Calculations on body-centered cubic sulphur hexafluoride with rev-vdW-DF2 (remark: doubtful: two programs disagree under rev-vdW-DF2) yield an average volume per atom of 14.0 Å3/atom. In experiments on SF6 (C2/m), the volume is 12.64 Å³/atom (diffraction).
Calculations on C38H40Cl6N6O2S2 (space group #2) (pressurized to 2 GPa) with r2SCAN+D3(BJ) (remark: doubtful: the cell isn't fully relaxed) yield a conduction-band effective mass of 0.89 m_e.
With PET-OMat-S (machine-learned potential), we obtain for FePS (space group P21/c) an average volume per atom of 13.2 Å3/atom.
With PET-OMat-S (machine-learned potential), we obtain for Mo4CrW5Co2 (space group C2/m) (on the lattice of Mo4Mn5CrCo2) a bulk modulus K of 605 GPa.
Calculations on Mg3GaN3 (space group P63/mmc) with PET-OMat-S (machine-learned potential) yield an average volume per atom of 14.2 Å3/atom.
Calculations on copper(I) dicyanamide (space group #62) (pressurized to 12 GPa) with r²SCAN yield a cell length a of 15.15 Å, a b-axis length of 3.011 Å, a c lattice constant of 5.189 Å, a theoretical density of 3.637 g cm⁻³, an avg. NN distance r_NN of 1.299 Å and a distance from carbon to the closest atom in its first coordination shell of 1.168 Å.
Calculations on Ca2GaN2Tl (space group #99) with HSE yield a calculated E_gap of 0.00 eV.
Calculations on AgBr4 (space group #12) with LAK yield a calculated E_gap of 0.00 eV.
With PET-OMAD-S (machine-learned potential), we obtain for Ag12CuIn3 (space group #123) (+1.2% strain applied along the [110] axis) a strain energy per atom of 0.542 meV atom⁻¹ and a uniaxial stress σ (positive in tension) of 0.854 GPa.
With OFR2, we obtain for BCu2Pd6 (space group #225) (+3% (001) biaxial strain) an electronic density of states near the Fermi level (within about 0.2 eV) of 0.535 states/eV per atom.
With PBEsol+D3(BJ), we obtain for LiBaH3 (space group Pm-3m) a lowest optical-branch frequency at the BZ center (negative for an imaginary mode) of 314.7 1/cm, a relative permittivity ε_r (electronic contribution, averaged over directions) of 5.422, a n_∞ (orientational average) of 2.329 and a linear birefringence (e-ray index minus o-ray index) of 0.000.
Calculations on sulvanite-type Cu3NbTe4 with r²SCAN yield a formation energy of -0.15 eV per atom.
Calculations on Fe2Ni (space group #71) (+2% (010) biaxial strain) with MEAM (force field) (remark: doubtful: it relaxed to a cell whose proportions differ from the given one's by over 8%) yield a strain energy per atom of 5.980 meV atom⁻¹ and an average in-plane stress (σ_xx + σ_yy)/2 (tensile > 0) of 3.686 GPa.
With r²SCAN, we obtain for Co3PdTe8 (space group C2/m) (+1.6% uniaxial strain along [010]) a first-shell Co bond distance (max.) of 2.579 Å and an average strain perpendicular to the loading direction of -0.600 %.
With HSEsol, we obtain for C18H14O2S2 (space group #2) (pressurized to 1 GPa) a calculated E_gap of 1.21 eV.
Calculations on MgPtRhSc (space group #216) with PET-MAD-S 1.6 (machine-learned potential) yield a bulk modulus K of 127 GPa.